Calculated properties

Crystal  Symmetry  Case  Theory  Remark  Result  experimental value
rock salt InP  -  -  PET-MAD-S 1.6 (machine-learned potential)  -  ΔE relative to the ZB phase 273.5 meV per atom  -
TiPtSi  F-43m, No. 216  in the TiNiSi lattice  PBE  -  calculated min. direct gap 1.779 eV  -
ordered PdGe0.5Si0.5  Pmn2_1, No. 31  uniaxial strain ε = +0.75% along [001]  PBEsol  -  distance from Si to its farthest first-shell neighbor 2.850 Å; mean ε_trans -0.311 %  -
hexagonal close-packed Ru  -  -  GFN1-xTB (tight binding)  without LO-TO splitting  ω_max(Γ) 197 1/cm  -
Cu2ZnSnS4  I-4  -  B3LYP  -  calculated min. direct gap 1.506 eV  -
Cu  Fm-3m, No. 225  -  r2SCAN  -  DOS within ~0.2 eV of EF 0.286 states/eV per atom; average electron speed at the Fermi level 11.41 10⁵ m/s; polycrystalline shear modulus in the Voigt-Reuss-Hill approximation 57.58 GPa; VRH-averaged elastic modulus E 154.5 GPa; elastic modulus C11 200.9 GPa; elastic modulus C12 143.6 GPa  shear modulus 48.3 GPa (293 K, 99.9% purity), Young's modulus 124 GPa (wire), C11 170 GPa (single crystal, 300 K, ultrasonic pulse-echo), C12 122.5 GPa (fcc, single crystal, listed beside 0 K calculations)
Heusler TiCo2Sn  Fm-3m, No. 225  under 3 GPa  LAK  doubtful: the average over energy may be far from the value at the Fermi level itself, and can even change the other way  degree of spin polarisation around EF 98.53 %  -
rutile TiO2  P42/mnm  -  PBEsol  -  energy relative to the P21/c phase -4.47 meV per atom  -
GaAl3P3As  R3m, No. 160  -  GFN1-xTB (tight binding)  -  cell volume per atom 21.7 Å³ per atom  -
HfTaSe4  P2/m, No. 10  -  PBE  doubtful: it includes the strain energy of another functional's geometry  E_form -1.03 eV atom⁻¹  -
HfNbSiGe  Pmmm  -  PBE  -  cell volume per atom 17.3 Å³ per atom  -
o-HfO2  Pca2_1, No. 29  under biaxial strain of -1.2% in the (001) plane  PBE  -  distance from Hf to its farthest first-shell neighbor 2.238 Å; strain perpendicular to the (001) plane 0.719 %  -
InScMn2O6  P-3m1, No. 164  under biaxial strain of -3.6% in the (0001) plane  LAK  -  magnetic moment per atom 0.80 μ_B/atom  -
Mn2SeTe  P-6m2  -1.2% uniaxial strain along [0001]  AM05  -  average electron speed at the Fermi level 3.198 10⁵ m/s; highest spin moment of any atom 3.758 μ_B  -
YHfRu2  P4/mmm, No. 123  under biaxial strain of -2.4% in the (001) plane  PBE  -  cell volume per atom 17.8 Å³ per atom  -
PbSiO3  Pm-3m  -  r2SCAN  -  incompressibility 228 GPa  PbSiO3 (P2/c): bulk modulus 52 GPa (synchrotron X-ray diffraction in a diamond anvil cell with helium)
BaK3  Fm-3m  -  PBE+D4  -  cell volume per atom 70.6 Å³ per atom  -
SrSnO3  P3m1, No. 156  -  MACE-MPA-0 (machine-learned potential)  -  E_form -2.03 eV atom⁻¹  -
Tl2AuCuO2  C2/m, No. 12  -  r2SCAN  without LO-TO splitting  ω_max(Γ) 622 1/cm  -
C15 TaV2  Fd-3m, No. 227  -  PET-OMAD-S (machine-learned potential)  -  cell volume per atom 14.6 Å³ per atom  volume 15.29 Å³/atom (diffraction)
TaTe2  Pa-3, No. 205  -  r2SCAN  -  DOS within ~0.4 eV of EF 1.107 states/eV per atom  -
Hf3TiN4  I4/mmm  -1.2% biaxial strain in the (001) plane  PBE  -  strain perpendicular to the (001) plane 0.483 %  -
GaB2N2P  Amm2, No. 38  -  rVV10  -  cell volume per atom 13.5 Å³ per atom  -
pyrite-type SnO2  Pa-3  -  PBEsol  -  electron band mass 0.09 mₑ  SnO2 (P42/mnm): electron mass 0.3 m_e (density-of-states)
AgCrS2  R3m  -3% biaxial strain in the (0001) plane  PET-OMat-S (machine-learned potential)  -  cell volume per atom 17.8 Å³ per atom  unstrained AgCrS2 (R3m): volume 18.11 Å³/atom (diffraction)
Cu2CdSiSe4  I-4, No. 82  -  PBEsol  -  cell volume per atom 22.1 Å³ per atom  -
Al2ScIn3N6  C2, No. 5  -  PBEsol  -  electron band mass 0.20 mₑ  -
MnFePt2  I-4m2, No. 119  -1.5% strain along the [001] axis, no transverse cell relaxation  RPBE  -  DOS within ~0.2 eV of EF 0.648 states/eV per atom; average electron speed at the Fermi level 3.378 10⁵ m/s; degree of spin polarisation around EF 52.03 %; highest spin moment of any atom 3.516 μ_B  -
Pb2Sn2I7Br  -  sheet, under an in-plane biaxial strain of +2%  PBEsol  -  calculated min. direct gap 2.454 eV  -
ordered In0.2Sc0.8N  R-3m, No. 166  -  PET-OMAD-S (machine-learned potential)  without LO-TO splitting  ω_max(Γ) 640 1/cm  -
InGaSeTe  R3m, No. 160  -  PET-OMAD-S+D3(BJ) (machine-learned potential)  -  incompressibility 35 GPa  -
corundum V2O3  R-3c  +2.4% uniaxial strain along [0001], other dimensions held  r2SCAN+rVV10  -  highest spin moment of any atom 1.509 μ_B  unstrained V2O3 (R-3c): ordered moment 1.2 μB (for V)